Simulation summary

AgNY₃(310) slab (Pm3̄m)
functional: r²SCAN
remark: perhaps lowered by a distortion
surface energy γ: 1.2 J/m^2

LuSc15In32O72 (P3)
functional: r²SCAN
magnetic moment per atom: 0.0 Bohr magnetons per atom

MnPaSi₂ (Pnma)
functional: r²SCAN
minimum swap energy ΔE_swap over pairs of unlike atoms: 1.75 eV

TiSn9O20 (C2/m)
functional: HSE06 with spin-orbit coupling where it matters, over all directions
me*: 0.27 m₀

K3SeI (Pnma), (010) surface
functional: r²SCAN+rVV10
surface energy γ: 0.2 J/m^2

CuIn₂PS₂ (Cm)
functional: HSE
formation energy from the elements: -0.5 eV/atom

As₂SrZn₂ (P3̄m1)
functional: HSE06 with spin-orbit coupling where it matters, averaged at 300 K, over all directions
direction-averaged hole mass from HSE06: 0.32 m₀

Mn₂Se₆Ta (R3̄)
functional: r²SCAN+rVV10
magnetic moment per atom: 0.8 Bohr magnetons per atom

AgCa₂Si₂ (C2/m)
functional: r²SCAN
surface energy γ of the lowest-energy face in its most stable termination: 0.68 J/m^2
work function Φ for the most stable facet and termination: 2.73 eV

Mg3NiO4 (R-3m), neutral Ni vacancy
functional: r²SCAN+U
change in net spin moment caused by a single vacancy: -4 μB

CdMg₅O₆ (C2/m)
functional: r²SCAN+rVV10
volume per atom: 10 Å³ per atom

Li2Ni4Si4O13 (P-1)
functional: r²SCAN+U
magnetic moment per atom: 0.0 Bohr magnetons per atom

ScP3O9 (P-1), (100) surface
functional: r²SCAN
surface energy γ: 0.8 J/m^2

CuNb₄Si(111) slab (P4/mcc)
functional: r²SCAN
electron work function: 4.1 eV

Au₅SrZn (Imm2)
functional: r²SCAN
ρ: 13.70 g/cm3
cohesion energy: 3.36 eV/atom
electronic DOS g(EF): 0.27 per eV per atom

EuYIn (P63/mmc), (10-12) surface
functional: RPBE
DFT-RPBE adsorption energy E_ads of N: -2.29 eV

MgN₂Zr (I4₁/amd)
functional: r²SCAN
ε∞ (r2SCAN): 8.04

CuDySe₃Sr (Pnma)
functional: HSE
remark: 4f levels left out
calculated band gap: 1.9 eV
experiment: smallest direct gap 2.14 eV (powder, optical absorption)

O₆Sr₂UZn(011) slab (P2₁/c)
functional: r²SCAN
surface energy γ: 0.9 J/m^2

Sr2Au6Ga3 (R-3c)
functional: RPBE
remark: +0.15 eV on another face
RPBE adsorption energy of H relative to that of CO: 0.42 eV

CIn₁₈N₁₇Ti₃₆ (P3̄m1), no spin
functional: r²SCAN
formation energy from the elements: -1.2 eV/atom

NiS2O6F2 (P-3), scheme: MBD-FI, parts: layers
functional: HSE06 without dispersion (on r²SCAN+U+rVV10's structures)
exfoliation energy per unit area from dispersion-uncorrected HSE06: -4.0 meV/Å²

Mn10Sn3Ge3 (P-62m)
functional: r²SCAN
G-modulus: 39 GPa
E-modulus: 94 GPa

orthorhombic InLiS₂
functional: r²SCAN
G-modulus: 18 GPa
E-modulus: 46 GPa